First-principles data

crystal, symmetry, lab value, theory, calculated direct band gap [eV]
copper thiophosphate, "P-43m, no. 215", -, hybrid DFT (HSE06), 1.32
thallium lead iodide, "Cmcm, no. 63", band gap = 2.25 eV (single crystal), r2SCAN+rVV10, 2.44
MoB2P4, "P63mc, no. 186", -, DFT (r2SCAN), 1.14
AlSr2H4I3, "P21, no. 4", -, hybrid DFT (HSE06), 4.65
ZnBe3Po2Te2, "C2, no. 5", -, hybrid DFT (HSE06), 2.43
scheelite-type AgTcO4, I41/a, -, hybrid DFT (HSE06), 2.93
LiBiZrF8, I-4, -, BEEF-vdW, 5.78
LaTeI, "Pmmn, no. 59", -, hybrid DFT (HSE06), 2.56
ZnMg3Ca2N4, "P-3m1, no. 164", -, hybrid DFT (HSE06), 2.88
sodium magnesium hydride, "Pnma, no. 62", -, hybrid DFT (HSE06), 4.57
Ca3AsBr3, "Pm-3m, no. 221", -, hybrid DFT (HSE06), 2.49
KHgF3, R3m, -, DFT (r2SCAN), 3.67
chalcopyrite cadmium germanium phosphide, "I-42d, no. 122", band gap = 1.8 eV (0 K), hybrid DFT (HSE06), 1.75
BeCaH4, "I41/a, no. 88", -, hybrid DFT (HSE06), 4.64
PbAl(OH)2F3, P-1, -, r2SCAN+rVV10, 5.23
potassium iodate, "P213, no. 198", "KIO3 (P1): optical gap = 4.02 eV (single crystal, 298 K, optical absorption edge)", hybrid DFT (HSE06), 5.46